Q: What does r2SCAN give for barium manganese fluoride (BaMnF4) in Cmc21?
A: The calculated band gap is 3.43 eV.

Task: estimate the HSE06 result for CaCdSiS4 in I-4.
Answer: calculated band gap 4.17 eV

In the lab, BaS2 (C2/c) shows a band gap of 2.72 eV (nanostructure, diffuse reflectance).
Task: estimate the HSE06+D3 result for barium sulfide (BaS2) in P63/mmc.
Answer: calculated band gap 3.12 eV

Q: What does HSE06 give for sodium iron silver hydride (Na3FeAgH6) in R-3m?
A: The calculated band gap is 3.25 eV.

Task: estimate the DD-r2SCANH result for Na4LiF5 in R-3m.
Answer: calculated band gap 13.32 eV

Experimentally, Li2CO3 (C2/c) has an optical gap of 7.5 eV (roughly, between 7.1 and 7.6 eV by the onset's assumed shape, at 295 K, by reflection electron energy loss spectroscopy).
Q: What does HSE06 give for high-pressure hexagonal Li2CO3?
A: The calculated band gap is 5.87 eV.

Q: What does r2SCAN give for Mg3Sc2Si3O12 in P21/c?
A: The calculated band gap is 5.38 eV.

Task: estimate the r2SCAN result for sodium barium oxide (Na9Ba4O) in R3.
Answer: calculated band gap 0.00 eV

Q: What does HSE06 give for potassium lithium zinc phosphide (KLiZn2P2) in P-3m1?
A: The calculated band gap is 2.24 eV.

Task: estimate the r2SCAN result for intermetallic MgIr2 in P63/mmc.
Answer: calculated band gap 0.00 eV

Q: What does r2SCAN give for Li2ZnGe in Pmmn?
A: The calculated band gap is 0.00 eV.

Task: estimate the r2SCAN+U result for barium erbium nickel oxide (BaEr2NiO5) in Immm (remark: 4f levels left out).
Answer: calculated band gap 2.72 eV

Q: What does r2SCAN+rVV10 give for LuAsO3 in Pnma?
A: The calculated band gap is 3.07 eV.

Q: What does r2SCAN give for holmium magnesium palladium hydride (HoMgPdH) in P-62m (remark: 4f levels left out)?
A: The calculated band gap is 0.00 eV.

When YCuO2 (phase not stated) is measured, the optical gap is 3.5 eV.
Task: estimate the HSE06 result for 2H delafossite YCuO2.
Answer: calculated band gap 3.95 eV

Q: What does r2SCAN+rVV10 give for K2Na2SiSe4 in P-4?
A: The calculated band gap is 2.65 eV.

Task: estimate the PBE result for neptunium rhodium arsenide (NpRh2As2) in I4/mmm.
Answer: calculated band gap 0.00 eV

Task: estimate the HSE06 result for Cs2HgPdCl6 in I4/mmm.
Answer: calculated band gap 2.90 eV

Q: What does HSE06 give for LiC6Br in P-6m2?
A: The calculated band gap is 0.12 eV.

Q: What does HSE06 with spin-orbit coupling give for sodium mercury antimonide (Na4HgSb2) in R-3m?
A: The calculated band gap is 1.05 eV.

Task: estimate the r2SCAN+D4 result for (PBrCl2)(PCl3)2(PBr5) in P1.
Answer: calculated band gap 2.18 eV

Task: estimate the r2SCAN+rVV10 result for Sr(OH)2·H2O in Cm.
Answer: calculated band gap 5.30 eV

Task: estimate the HSE06 result for calcium thorium iodide (Ca2ThI6) in P21/m.
Answer: calculated band gap 0.69 eV

Q: What does PBE give for intermetallic Cs2Hg3Sn2 in I213?
A: The calculated band gap is 0.13 eV.